Simulation summary

CaTe (space group F-43m) by DFT (r2SCAN) -> B0 27 GPa [measured: CaTe (Fm-3m): bulk modulus = 41.8 GPa (high-pressure X-ray diffraction)]
α-GeTe (space group R3m) by r2SCAN+rVV10 -> B0 37 GPa [measured: bulk modulus = 49.9 GPa]
Sr3CaO4 (space group Cmmm) by r2SCAN+rVV10 -> B0 101 GPa
Mn3Fe3(PO4)4 (space group P21) by DFT (r2SCAN) -> B0 84 GPa
SnMgBi2O6 (space group R3) by r2SCAN+rVV10 -> B0 104 GPa
Ga2Se5 (space group C2/c) by DFT (r2SCAN) -> B0 14 GPa
Cu2MgSm2 (space group P4/mbm) by DFT (r2SCAN) -> B0 62 GPa
Rb2CuBr5 (space group I4mm) by r2SCAN+rVV10 -> B0 18 GPa
Sn3Pb (space group P-4m2) by r2SCAN+rVV10 -> B0 41 GPa
CaRhIn4 (space group Pmma) by DFT (r2SCAN) -> B0 68 GPa
Tc2WZr (space group Fm-3m) by DFT (r2SCAN) -> B0 251 GPa
imiterite HgAg2S2 by r2SCAN+rVV10 -> B0 66 GPa
Sc3YO6 (space group P2_1/m) by DFT (r2SCAN) -> B0 182 GPa
CuTi4O2 (space group Cmcm) by DFT (r2SCAN) -> B0 193 GPa
LaGa2 (space group P6/mmm) by DFT (r2SCAN) -> B0 73 GPa
WTiB3 (space group Cmcm) by DFT (r2SCAN) -> B0 305 GPa
Co3FeGe (space group R-3m) by DFT (r2SCAN) -> B0 204 GPa
MoCoB2 (space group Pnma) by DFT (PBEsol) -> B0 322 GPa
B1 ScAs by DFT (r2SCAN) -> B0 92 GPa
ordered Hf0.25Ti0.75N (space group Pm-3m) by DFT (r2SCAN) -> B0 287 GPa
SnAg7 (space group P-6m2) by DFT (PBEsol) -> B0 111 GPa
RbK2TbV2O8 (space group P-3m1) by r2SCAN+rVV10 -> B0 54 GPa
double perovskite CaSr2TeO6 by DFT (PBEsol) -> B0 117 GPa
Sr7In3O2 (space group Cmmm) by DFT (r2SCAN) -> B0 40 GPa
MnRh4Zn3 (space group Pmmm) by DFT (r2SCAN) -> B0 191 GPa
Hf6ScN8 (space group Fm-3m) by DFT (r2SCAN) -> B0 254 GPa
HgAg2GeTe4 (space group I-4) by r2SCAN+rVV10 -> B0 46 GPa
Ni3Ta2S8 (space group Pbam) by DFT (r2SCAN) -> B0 37 GPa
Al4C2SeS (space group P3m1) by DFT (r2SCAN) -> B0 42 GPa
Co2Si (space group Pnma) by DFT (r2SCAN) -> B0 235 GPa
β-Y2Si2O7 by DFT (r2SCAN) -> B0 148 GPa [measured: Y2Si2O7 (γ, P21/c): bulk modulus = 112 GPa (ceramic)]
Rb3Se2S (space group P-62m) by r2SCAN+rVV10 -> B0 18 GPa